Formula & Space group & Case & Theory & Result & expt. \\
\hline
RuOF$_2$ & C222$_1$ & - & r²SCAN & total magnetic moment per atom 0.00 Bohr magnetons per atom & - \\
Sc$_4$Ru$_7$Si$_2$As$_4$ & I4/mmm & - & r²SCAN & volume 15.4 Å^3/atom & - \\
KCoCl$_4$ & I4$_1$/a & double counting: fixed, kelvin: 600 & PBEsol+DMFT at 600 K with a fixed double counting, paramagnetic & DMFT gap in the paramagnetic phase 0.0 eV; largest dynamically screened local magnetic moment along a single axis in the paramagnetic phase (DMFT) 2.8 μB; largest single-axis instantaneous local moment from dynamical mean-field theory 2.91 μB & - \\
NaLiCaCl$_4$ & Cc & - & r2SCAN+rVV10 & volume 24.3 Å^3/atom & - \\
VTc3Ru2Rh2 & Pmm2 & - & r²SCAN & ΔE$_f$ -0.16 eV per atom & - \\
Cs$_2$HfO$_3$ & Cmcm & - & r2SCANh & calculated direct gap E$_g$^dir 5.37 eV; calculated band gap in the presence of spin-orbit coupling 5.34 eV; mass per unit volume 6.36 g/cc; energy relative to the most stable decomposition products -73 meV per atom & - \\
La$_2$Co$_2$Ni$_2$P$_3$ & I-4m2 & - & r²SCAN & shear modulus μ 68 GPa; E-modulus 174 GPa & - \\
BiHgO$_2$I & P2$_1$/m & - & HSE & calculated direct gap E$_g$^dir 2.94 eV; mass per unit volume 7.41 g/cc; energy relative to the most stable decomposition products 10 meV per atom & - \\
potassium chromium trifluoride & I4/mcm & - & r2SCAN+rVV10 & volume 14.3 Å^3/atom & volume 14.69 Å³/atom (diffraction) \\
Mn$_{16}$O$_{31}$ & Amm2 & - & r2SCAN+U & calculated bandgap energy 0.22 eV & - \\
CsBaInTe$_3$ & Cmcm & - & r²SCAN & ΔE$_f$ -1.29 eV per atom & - \\
cubic Laves phase YFe$_2$ & - & - & r²SCAN & volume 16.6 Å^3/atom & - \\